Calculated properties

Q: What does DFT (PBE) give for RuNi (space group R-3m)?
A: The lattice constant a is 2.619 Å and the lattice constant c is 12.62 Å.

Q: What does PBE+D3(BJ) give for silicon at the antimony position (3-fold site) in Sb2SSeI2 (space group Pmn21, no. 31) (1 in every 8 substituted)?
A: The lattice constant a is 4.039 Å, the lattice constant b is 8.565 Å, the lattice constant c is 10.28 Å, the mean distance from the doped site to its 3 nearest neighbours is 2.287 Å and the change in volume per atom is -0.600 %.

Task: estimate the DFT (PBE) result for HfZrO4 (space group Pban).
Answer: lattice constant a 5.100 Å, lattice constant b 5.254 Å, lattice constant c 5.099 Å, density 8.111 g/cm³ and mean distance to the nearest neighbour 2.062 Å

Task: estimate the DFT (PBEsol) result for the V-Fe-Co compound VFe2Co (space group P4/mmm, no. 123) (remark: doubtful).
Answer: lattice constant a 2.863 Å, lattice constant c 5.438 Å, density 8.253 g/cm³, mean distance to the nearest neighbour 2.437 Å and shortest distance between two atoms 2.436 Å

Task: estimate the r2SCAN meta-GGA result for Zr2InN (zirconium indium nitride) (space group P63/mmc, no. 194).
Answer: lattice constant a 3.291 Å and lattice constant c 14.92 Å
As measured, it has a = 3.27, c = 14.83 Å (MAX phase).

Task: estimate the DFT (PBE) result for NbTiN2 (niobium titanium nitride) (space group P3m1, no. 156).
Answer: lattice constant a 3.205 Å, lattice constant c 5.710 Å, density 5.518 g/cm³, mean distance to the nearest neighbour 1.975 Å and shortest distance between two atoms 1.946 Å

Q: What does r2SCAN+rVV10 give for PtTe (platinum telluride) (space group R-3m, no. 166)?
A: The lattice constant a is 3.966 Å, the lattice constant c is 20.32 Å, the density is 11.62 g/cm³, the mean distance to the nearest neighbour is 2.602 Å and the mean spacing of the layers is 6.773 Å.
Measurements on it find a = 3.961, c = 19.815 Å (ZrCl-type rhombohedral, 200 K, hexagonal setting, single crystal x-ray diffraction).

Q: What does DFT (PBE) give for gold at the cobalt position (site 2 of 2) in Co4NiSi10 (cobalt nickel silicide) (space group P-1, no. 2) (1 in every 8 substituted)?
A: The lattice constant a is 3.834 Å, the lattice constant b is 6.646 Å, the lattice constant c is 8.600 Å, the mean distance from the doped site to its 8 nearest neighbours is 2.530 Å and the change in volume per atom is 3.381 %.

Task: estimate the r2SCAN meta-GGA result for sulfur at the boron position (site 1 of 2) in YSc3B8 (yttrium scandium boride) (space group P6/mmm, no. 191) (1 in every 16 substituted).
Answer: lattice constant a 6.390 Å, lattice constant c 3.676 Å, mean distance from the doped site to its 3 nearest neighbours 1.973 Å and change in volume per atom 1.834 %

Q: What does PBE+D3(BJ) give for antimony telluride (Sb2Te3) (space group R-3m, no. 166)?
A: The lattice constant a is 4.275 Å and the lattice constant c is 29.82 Å.
Experimentally, it has a = 4.25 Å (hexagonal cell).

Task: estimate the DFT (PBE) result for beryllium at the aluminum position in zinc-blende aluminum arsenide (space group F-43m, no. 216) (1 in every 27 substituted).
Answer: lattice constant a 5.714 Å, mean distance from the doped site to its 4 nearest neighbours 2.317 Å and change in volume per atom -0.970 %

Task: estimate the DFT (PBEsol) result for silver (Ag) (space group Fm-3m, no. 225).
Answer: lattice constant a 4.051 Å
Experimentally, it has a = 4.09 Å (fcc, 300 K, derived from recommended density).

Q: What does DFT (PBE) give for Sr2CuWO6 (space group I4/m)?
A: The lattice constant a is 5.446 Å, the lattice constant c is 8.667 Å, the density is 6.700 g/cm³, the mean distance to the nearest neighbour is 2.087 Å and the mean distance from Sr to its 8 nearest neighbours is 2.693 Å.
In the lab, Sr2CuWO6 (I4/m) shows a = 5.429, c = 8.417 Å (powder XRD).

Task: estimate the DFT (PBEsol) result for carbon at the nitrogen position (next to 3 Al and 1 In) in ordered Al0.5In0.5N (space group R3m, no. 160) (x_C = 7.14%).
Answer: lattice constant a 3.301 Å, lattice constant c 16.46 Å, mean distance from the doped site to its 4 nearest neighbours 2.042 Å and change in volume per atom 0.707 %

Q: What does DFT (PBEsol) give for germanium at the antimony position in La2Sb (lanthanum antimonide) (space group I4/mmm, no. 139) (10% Ge doping, +1.6% biaxial strain in the (001) plane)?
A: The lattice constant a is 4.646 Å, the lattice constant c is 17.73 Å, the mean distance from the doped site to its 9 nearest neighbours is 3.269 Å and the change in volume per atom is -0.575 %.

Task: estimate the DFT (PBE) result for the Co-Ni-Al compound Co2NiAl (space group I4/mmm, no. 139).
Answer: lattice constant a 3.541 Å and lattice constant c 7.293 Å

Q: What does r2SCAN meta-GGA give for an isolated sheet of HfSSe?
A: The lattice constant a is 3.702 Å, the lattice constant b is 6.403 Å and the height between the outermost atoms is 3.187 Å.

Task: estimate the DFT (PBE) result for CsLiTeO4 (space group I-4, no. 82).
Answer: lattice constant a 6.034 Å, lattice constant c 8.212 Å, density 3.682 g/cm³, mean distance to the nearest neighbour 2.047 Å and shortest distance between two atoms 1.845 Å

Q: What does DFT (PBE) give for GaAl2AsSb2 (space group P3m1)?
A: The lattice constant a is 4.288 Å, the lattice constant c is 10.49 Å, the density is 4.393 g/cm³, the mean distance to the nearest neighbour is 2.587 Å and the shortest distance between two atoms is 2.494 Å.

Q: What does DFT (PBEsol) give for cristobalite-type boron arsenate (space group I-4, no. 82)?
A: The lattice constant a is 4.523 Å and the lattice constant c is 6.809 Å.
When BAsO4 (I-4) is measured, a = 4.466, c = 6.814 Å (diffraction).

Q: What does PBE+D3(BJ) give for Ga substituting for Sn in Sn2PtSe6 (space group P-3m1) (1 in 8)?
A: The lattice constant a is 3.819 Å, the lattice constant c is 16.34 Å, the mean distance from the doped site to its 6 nearest neighbours is 2.633 Å and the change in volume per atom is -2.346 %.

Q: What does DFT (PBEsol) give for Na substituting for Ca (4-fold site) in orthorhombic Ca2Si (space group Pnma) (1 in 16)?
A: The lattice constant a is 7.258 Å, the lattice constant b is 4.808 Å, the lattice constant c is 8.998 Å, the mean distance from the doped site to its 4 nearest neighbours is 3.025 Å and the change in volume per atom is -1.490 %.

Q: What does DFT (PBE) give for phosphorus at the oxygen position (site 3 of 4) in HfSn3O8 (hafnium tin oxide) (space group Pmmm, no. 47) (1 in every 16 substituted)?
A: The lattice constant a is 3.250 Å, the lattice constant b is 6.890 Å, the lattice constant c is 7.152 Å, the mean distance from the doped site to its 3 nearest neighbours is 2.420 Å and the change in volume per atom is 5.456 %.

Q: What does DFT (PBE) give for Sb substituting for Ge in Pd4Al3Ge (space group R3) (1 in 4)?
A: The lattice constant a is 7.018 Å, the lattice constant c is 8.572 Å, the mean distance from the doped site to its 13 nearest neighbours is 2.905 Å and the change in volume per atom is 1.717 %.

Task: estimate the r2SCAN meta-GGA result for Si2CGe (space group P3m1).
Answer: lattice constant a 3.450 Å and lattice constant c 5.900 Å

Task: estimate the DFT (PBEsol) result for Ge2SiN4 (space group P21/m).
Answer: lattice constant a 7.879 Å, lattice constant b 3.022 Å and lattice constant c 7.911 Å

Q: What does r2SCAN meta-GGA give for Nb2CrCo3 (space group P63/mmc)?
A: The lattice constant a is 4.813 Å and the lattice constant c is 7.569 Å.

Q: What does DFT-LDA give for FeCoNi2B4 (space group Pm)?
A: The lattice constant a is 3.854 Å, the lattice constant b is 2.977 Å and the lattice constant c is 5.226 Å.

Task: estimate the DFT (PBE) result for a (11-20) slab of ordered Cd0.5Zn0.5 (roughly 9 angstroms thick).
Answer: lattice constant a 4.865 Å, lattice constant b 5.196 Å, mean distance to the nearest neighbour 2.734 Å and height between the outermost atoms 7.816 Å

Q: What does DFT (PBE) give for a sheet of Sb4SeTe5?
A: The lattice constant a is 4.258 Å, the lattice constant b is 7.375 Å and the height between the outermost atoms is 7.399 Å.

Q: What does r2SCAN meta-GGA give for lead at the indium position in Au-Ag-In compound AuAg9In2 (space group P4/mmm, no. 123) (1 in every 4 substituted)?
A: The lattice constant a is 4.216 Å, the lattice constant c is 12.37 Å, the mean distance from the doped site to its 12 nearest neighbours is 3.014 Å and the change in volume per atom is 1.558 %.

Q: What does DFT (PBE) give for the Fe-Pd compound FePd3 (space group Pmmm, no. 47)?
A: The lattice constant a is 2.758 Å, the lattice constant b is 3.802 Å, the lattice constant c is 5.593 Å, the density is 10.62 g/cm³, the mean distance to the nearest neighbour is 2.710 Å and the mean distance from Pd to its 12 nearest neighbours is 2.755 Å.